Simulation summary

bronze-phase titanium(IV) oxide, (110) facet, 7.1-Å-thick slab by PBE => ionization potential 7.23 eV [measured: TiO2 (P42/mnm): ionisation energy 8 eV ((110) face)]